Simulation summary

With DFT (r2SCAN), we obtain for Rb4AlGa3Si2Ge2 [Imm2] (+1.6% uniaxial strain along [001]) a V/N of 30.2 Å³ per atom.
With DFT (r2SCAN), we obtain for TaWMo4 [P-3m1] a formation energy of -0.08 eV per atom.
Calculations on Al2B4As5P [Cm] with PET-OMat-S (machine-learned potential) yield a compression modulus of 96 GPa.
Calculations on In3Ga2As4Sb [R3m] (+1% biaxial strain in the (0001) plane) with hybrid DFT (HSE06) yield a theoretical band gap of 0.00 eV.
Calculations on RhCoP [F-43m] with DFT (PBEsol) (remark: without LO-TO splitting) yield a top zone-centre optical mode of 374 cm^-1.
Calculations on AuPdSn [F-43m] with DFT-LDA yield a DOS within ~0.2 eV of E_F of 0.467 states/eV per atom and an average electron speed at the Fermi level of 9.419 10⁵ m/s.
With r2SCAN+D3(BJ), we obtain for AsO2 [Im-3m] a DOS within ~0.4 eV of E_F of 0.449 states/eV per atom.
With DFT (PBEsol), we obtain for SrTiP2O8 [C2/m] (remark: without LO-TO splitting) a top zone-centre optical mode of 1171 cm^-1.
Calculations on BaCu4As2 [R-3m] with OFR2 yield a formation energy of -0.37 eV per atom.
Calculations on Ba2ReH7 [Cm] with DFT (r2SCAN) (remark: without LO-TO splitting) yield a top zone-centre optical mode of 2009 cm^-1.
Calculations on B20 rhenium monosilicide with HSE12s (remark: without LO-TO splitting) yield a top zone-centre optical mode of 458 cm^-1.
With hybrid DFT (HSE06), we obtain for SiO2 (silicon(IV) oxide) [Ama2] a theoretical smallest direct gap of 7.558 eV. When SiO2 (P42/mnm) is measured, the optical gap is 8.75 eV (single crystal, 290 K, optical absorption threshold).
With DFT-LDA, we obtain for Ag3Al5 [Fmm2] (remark: doubtful) a DOS within ~0.2 eV of E_F of 0.354 states/eV per atom.
Calculations on Cu2MgSiO4 [C2/m] with hybrid DFT (HSE06) (remark: doubtful) yield a m_h* (harmonic average over directions) of 2.470 m0.
Calculations on SrNiSeO6 [P312] with DFT-LDA yield a m_h* (harmonic average over directions) of 2.695 m0, a modulus of rigidity (Hill average) of 61.15 GPa, a Hill-averaged Young's modulus of 158.5 GPa, an elastic constant C11 of 266.1 GPa and an elastic constant C12 of 111.7 GPa.
With MEAM (force field), we obtain for L12 FePt3 [Pm-3m] (+1.6% biaxial (001) strain at constant perpendicular cell length) (remark: not the ground state; without LO-TO splitting) a top zone-centre optical mode of 197 cm^-1.
With DFT (r2SCAN), we obtain for ordered In0.25Ga0.75N [Pmm2] (pressure: 8 GPa) a longest Ga–X distance (X = first-shell neighbor) of 1.956 Å and a ΔV/V_0 of -4.023 %.
Calculations on wurtsalt ZnZrN2 (under biaxial strain of -1.5% in the (0001) plane) with optB86b-vdW yield a theoretical smallest direct gap of 2.513 eV.
Calculations on Y3AgAl3Ge2 [P-62m] with OFR2 yield a DOS within ~0.2 eV of E_F of 0.440 states/eV per atom.
Calculations on Ti4SiC2S [P-6m2] with DFT (r2SCAN) yield a bulk resistivity at room temperature of 29.0 μΩ cm.
With PBEsol+D3(BJ), we obtain for KHClI [Pm] (pressure: 4 GPa) a V/N of 23.1 Å³ per atom.
Calculations on Zr2N2Se [P63/mmc] with DFT (PBEsol) yield a V/N of 14.9 Å³ per atom.
With rVV10, we obtain for VTeCl [C2/m] (remark: without LO-TO splitting) a top zone-centre optical mode of 321 cm^-1.
With DFT (PBEsol), we obtain for Sr2Ag2MgO2Se2 [I4/mmm] a V/N of 17.9 Å³ per atom.